DFT results

When SrBrCl [F-43m, No. 216] is calculated with DFT (r2SCAN), the V/N is 31.2 Å^3/atom.

When MgCd2STe2 [P3m1, No. 156] is calculated with DFT (PBEsol), the electron band mass is 0.11 m₀.

We ran r2SCAN+SOC on CsCdBiCl6 [P312, No. 149] and found that its electron band mass is 2.41 m₀.

We ran SOGGA on CaMg3H4N4 [P2, No. 3] and found that its electron band mass is 0.29 m₀.

We ran DFT (r2SCAN) on Hf6PtAl2 [P-62m, No. 189] (under 6 GPa) and found that its density of states within about 0.2 eV of the Fermi energy is 0.716 states/eV per atom.

We ran hybrid DFT (HSE06) on Ni2AgCuIn2 [P3m1] (remark: without LO-TO splitting) and found that its highest phonon wavenumber at q = 0 (without LO–TO splitting) is 205 cm⁻¹.

We ran TM on titanium(IV) oxide(B) [C2/m, No. 12] (under uniaxial strain of +1% in the [010] direction) and found that its energy relative to the unstrained structure is 0.821 meV atom⁻¹ and its σ_uniaxial (tensile > 0) is 2.481 GPa.

Experiment gives BaSe (cubic) a band gap of 3.6 eV (70 K, direct). We ran DD-r2SCANH on BaSe (barium monoselenide) [P63/mmc, No. 194] and found that its calculated energy band gap is 3.05 eV.

When Ti3Ru3IrRh2Al3 [Imm2] is calculated with DFT (r2SCAN), the E_form is -1.07 eV/atom.

As measured, CuInSe2 (I-42d) at ambient pressure has a highest zone-centre phonon of 212 cm⁻¹ (unpolarised far-infrared reflectivity). When α-copper indium selenide (under 1 GPa) is calculated with DFT (PBEsol) (remark: without LO-TO splitting), the highest phonon wavenumber at q = 0 (without LO–TO splitting) is 217 cm⁻¹.

When SrRu2As2 [I4/mmm, No. 139] is calculated with WC, the density of states within about 0.2 eV of the Fermi energy is 0.363 states/eV per atom.

When Zr2CuSb3 [P-4m2, No. 115] is calculated with DFT (r2SCAN), the 300 K lattice-scattering resistivity in the basal plane is 29.35 micro-ohm cm, the phonon contribution to the c-axis resistivity at 300 K is 144.7 micro-ohm cm, the dimensionless electron–phonon coupling λ_el-ph is 0.375 and the electronic MFP λ_e (T = 300 K) is 5.913 nm.

When InAlSb2 [P3m1] (-0.75% biaxial strain in the (0001) plane) is calculated with N12, the energy relative to the unstrained structure is 1.223 meV atom⁻¹ and the avg. in-plane stress (+ = tension) is -0.817 GPa.

When Li2TlAsBr6 [R-3, No. 148] is calculated with hybrid DFT (HSE06), the V/N is 31.5 Å^3/atom.

We ran OFR2 on In2MnZnF6 [Fm-3m, No. 225] and found that its electron band mass is 0.44 m₀.

When Ba2GaNbO6 [I4/mmm] (on the lattice of Sr2GaNbO6) is calculated with hybrid DFT (HSE06), the mean nearest-neighbor separation is 2.125 Å and the average of the 12 shortest interatomic distances from the Ba site is 2.783 Å.

We ran r2SCAN+rVV10 on ordered Ba0.25Sr0.75GaSi [P-6m2, No. 187] (remark: doubtful: it includes the strain energy of another functional's geometry) and found that its enthalpy of mixing ΔH_mix from the P-6m2 end members SrGaSi and BaGaSi is 7.877 meV atom⁻¹.

We ran DFT (r2SCAN) on GeSiC [Imm2] (+3% uniaxial strain along [100]) (remark: without LO-TO splitting) and found that its highest phonon wavenumber at q = 0 (without LO–TO splitting) is 667 cm⁻¹.

When Mg2NiAu4 [I4/mmm] is calculated with hybrid DFT (HSE06), the V/N is 17.5 Å^3/atom.

We ran DFT (r2SCAN) on Ag2ZnSiSSe3 [Cm] (remark: doubtful) and found that its harmonic mean of the directional hole effective masses is 0.786 m₀.

When MgPbSe2 [Pmn21, No. 31] is calculated with hybrid DFT (HSE06), the calculated lowest direct bandgap is 1.951 eV.

When Nb4InZnC2 [P-6m2] is calculated with BEEF-vdW, the E_form is -0.43 eV/atom.

We ran DFT (PBEsol) on NaMgLaAg [F-43m, No. 216] and found that its elastic stiffness constant C44 is 17.90 GPa, its direction-averaged ω_p is 3.752 eV, its mean ρ_0 × λ over crystal directions is 13.40 10⁻¹⁶ Ω m², its Poisson's ratio (Hill) is 0.372, its longitudinal sound velocity v_l (polycrystalline) is 3.215 km/s and its polycrystalline shear wave velocity is 1.449 km/s.

We ran DFT (LDA) on GaB2As2Sb [I-4m2, No. 119] (remark: without LO-TO splitting) and found that its highest phonon wavenumber at q = 0 (without LO–TO splitting) is 628 cm⁻¹.

We ran r2SCAN+D3(BJ) on P2S3 [P-1] and found that its mean electronic dielectric constant ε_∞ is 5.875 and its static refractive index n(0) averaged over directions is 2.424.

When TiMnRhSn [F-43m] is calculated with RPA@r2SCAN, the E_form is -0.53 eV/atom.

We ran DFT (r2SCAN) on Cs2RbRhF6 [R-3, No. 148] (remark: doubtful) and found that its static dielectric constant κ is 7.3.

We ran PET-OMat-S (machine-learned potential) on Ga2AlBAs4 [P3m1, No. 156] (with the lattice vectors of Ga2AlBP4) (remark: without LO-TO splitting) and found that its highest phonon wavenumber at q = 0 (without LO–TO splitting) is 655 cm⁻¹.

When Cs2AlCl5 [I4mm] is calculated with r2SCAN+D4, the electron band mass is 0.60 m₀.

Measurements on unstrained PbSe (Fm-3m) find a band gap of 0.27 eV (powder, diffuse reflectance). When rocksalt lead monoselenide [Fm-3m, No. 225] ([110]–[001] shear strain: +6.75%) is calculated with DFT (LDA), the calculated energy band gap is 0.00 eV.

When ordered Hf0.5Zr0.5GeO4 [I-4m2, No. 119] (+3% (100) biaxial strain, out-of-plane dimension fixed) is calculated with DFT (r2SCAN), the calculated energy band gap is 4.57 eV.

When Mn2GaC MAX phase [P63/mmc, No. 194] is calculated with hybrid DFT (HSE06), the net magnetic moment μ is 1.48 μ_B/atom.